Calculations on Bi3SbSeTe5 [Cm] with HSEsol yield a theoretical smallest direct gap of 0.577 eV.

Calculations on aluminum monoxycarbide(11$\bar{2}$0) surface [#160] (film thickness 8.1 Å) with PBEsol (remark: doubtful: the gap is so narrow that the bands may be crossed or inverted) yield a theoretical smallest direct gap of 0.172 eV.

With PBE0@PBE, we obtain for a 2D form of CdPSe$_3$ [#148] (1 monolayer) a theoretical smallest direct gap of 3.227 eV.

Calculations on MgNaAs(101) surface [#129] (film thickness 11.2 Å) with PBEsol yield a theoretical smallest direct gap of 0.512 eV.

With HSE06, we obtain for a 2D form of Ge$_4$H (H → Br in the outermost H layer) a theoretical smallest direct gap of 0.841 eV.

With PBE, we obtain for the (112̄0) Ge₃SSeTe surface [P3m1] (4.0 Å thin film) (remark: doubtful: the cells may differ in a second way, such as a distortion that only some of them made, so their differences needn't come from the stated change) a theoretical smallest direct gap of 1.074 eV.

With PBE, we obtain for perovskite BaZrS3 [Pnma] a theoretical smallest direct gap of 0.933 eV. Experiment gives it a band gap of 1.85 eV (distorted perovskite, ceramic, optical measurement).

Calculations on tetragonal zirconium oxysulfide [#129] with r2SCAN+D3(BJ)-ATM yield a theoretical smallest direct gap of 1.160 eV.